DFT results

At the HSE06 level, Au₃GaO₄ [#2] shows a calculated smallest direct gap of 1.64 eV.
According to r2SCAN, ScSbO₄ [#65] has a formation energy from the elements of -2.55 eV per atom.
According to the RPA on formation and cohesion (on r²SCAN's orbitals), Ruddlesden-Popper Sr₂TiO₄ (remark: from hcp Ti) has a RPA-calculated E_form of -3.32 eV per atom. When it is measured, the formation enthalpy is -2288 kJ/mol, or -3.387 eV/atom (298 K, Kubaschewski's thermochemical tables).
According to r2SCAN, YMnO₄ [#141] has a spin-spiral energy gain over the lowest collinear state of 0.0 meV per magnetic atom, a magnitude of the spin-spiral wave vector q of 0 ° per nm and an angle away from parallel or antiparallel alignment for the spiral's nearest rotating spins of 0.00 degrees.
According to r2SCAN, FePdPtCr₂Te₄ [#156] has a crystallographic density D_x of 7.21 g/cm3, an energy relative to the most stable decomposition products of 204 meV per atom, an E_coh of 3.60 eV per atom and a total DOS at the Fermi energy of 0.27 per eV per atom.
According to r²SCAN+U, La₄MgMo₂O₁₂ [#2] has a maximum local magnetic moment of 0.50 Bohr magnetons, a saturation magnetization of 0.00 T and an energy gain of the FM state over the most stable alternative spin configuration of -2 meV per magnetic atom.
At the DD-r²SCANH with spin-orbit coupling level, KGaSe₂ [#119] shows a DD-r2SCANH minimum direct gap minus fundamental gap of 0.13 eV.
At the r2SCAN level, Tl₅PbSi₃ [#64] shows a mean atomic volume of 26.9 Å^3/atom.
According to r²SCAN+rVV10, Sb₂SiS₅ [#15] has a mean atomic volume of 27.8 Å^3/atom.
According to r²SCAN+U, ZnNi₄O₅ [#12] has a calculated smallest direct gap of 2.91 eV.
According to AFQMC on cohesion (against r²SCAN), Ge₂O(BO₃)₂ [#8] has a ΔE_coh (AFQMC − DFT) of -0.03 eV per atom.
According to r²SCAN+U, Ni₂HfO₄ [#141] has a formation energy from the elements of -2.28 eV per atom.
According to r2SCAN, HfSi₆ [#63] has a crystallographic density D_x of 4.42 g/cm3, an energy relative to the most stable decomposition products of 152 meV per atom, an E_coh of 5.00 eV per atom and a total DOS at the Fermi energy of 0.19 per eV per atom.
According to r2SCAN, VCu2Zn [Pmma] has a magnetic moment of 0.00 μB per atom.
At the r2SCAN level, W3Co5B2 [Cmmm] shows a mean atomic volume of 10.8 Å^3/atom.
At the r2SCAN level, CsCl-type FeSi shows a shear modulus of 138 GPa and an elastic modulus (E) of 355 GPa. In the lab, FeSi (P213) shows a shear modulus of 116.5 GPa (ultrasonic interferometry with synchrotron X-rays) and a Young's modulus of 310 GPa.